Computed values

[rVV10] lonsdaleite germanium: theoretical band gap E_g = 0.00 eV
[hybrid DFT (HSE06)] Pt2 S8 Sn1 Ti1 (C2/m): theoretical band gap E_g = 1.21 eV
[vdW-DF-cx] spinel CuGa2O4 (Fd-3m) (remark: not the ground state): theoretical band gap E_g = 0.00 eV; vs expt.: CuGa2O4 (amorphous): optical gap 3.59 eV (film, as-deposited by RF sputtering, not crystallized, Tauc plot)
[DFT (r2SCAN)] hexagonal tripotassium bismuthide (P6₃/mmc): theoretical band gap E_g = 0.00 eV
[DFT (r2SCAN)] Re1 Se2 Sn1 Te2 (Pm), at 3 gigapascals: theoretical band gap E_g = 0.00 eV
[DFT (PBE)] InGa3N4 (P-43m): theoretical band gap E_g = 0.85 eV; vs expt.: InGa3N4 (alloy, P63mc): band gap 2.55 eV (film, 105 nm, 295 K, optical transmission)
[DFT-LDA] Hf2Ti3SiCN3 (Imm2): theoretical band gap E_g = 0.00 eV
[PBEsol0] Ga6 Se7 (P2₁/m), at 8 gigapascals: theoretical band gap E_g = 0.54 eV
[DFT (r2SCAN)] Pb2CO3Br2 (P4/mbm), at 7.5 GPa: theoretical band gap E_g = 3.21 eV
[GW (G0W0@PBE)] ordered Ge₀.₂₅Si₀.₇₅ (Pmn2₁): theoretical band gap E_g = 1.00 eV
[PBEsol+D3(BJ)] ordered Ga₀.₅Al₀.₅Bi (P3m1): theoretical band gap E_g = 0.00 eV
[hybrid DFT (HSE06)] Ge1 Sb2 Se1 Te3, nanosheet, +1.2% in-plane biaxial strain (remark: doubtful: the step to a band edge, which was taken from another method's bands, may not hold here): theoretical band gap E_g = 0.35 eV